Calculated properties

Calculations on Hg3HfSe2Br6 (P21/c) with PBEsol yield an enthalpy of formation of -0.90 eV per atom.
With PBEsol, we obtain for Ir₄FeCr₄ (No. 44) an enthalpy of formation of -0.06 eV per atom.
With MS0, we obtain for AuPd₃Nb₆ (No. 38) an enthalpy of formation of -0.29 eV per atom.
Measurements on CuFe (alloy, Fm-3m) find a formation enthalpy of 25.99 kJ/mol (DSC heat of decomposition into Fe and Cu). With PBEsol, we obtain for CuFe (No. 123) an enthalpy of formation of 0.17 eV per atom.
Calculations on ZnK₂S₂ (No. 72) with PET-OMAD-S (machine-learned potential) yield an enthalpy of formation of -1.09 eV per atom.
With HSE06, we obtain for In₄BaAs₂ (No. 12) (remark: doubtful: it includes the strain energy of another functional's geometry) an enthalpy of formation of -0.34 eV per atom.
Calculations on ordered Cd₂SnSe₀.₅Te₂.₅ (No. 156) with r2SCAN (remark: doubtful: it includes the strain energy of another functional's geometry) yield an enthalpy of formation of -0.38 eV per atom.
With LAK, we obtain for PdFe₄Hf (No. 216) (remark: doubtful: it includes the strain energy of another functional's geometry) an enthalpy of formation of -0.07 eV per atom.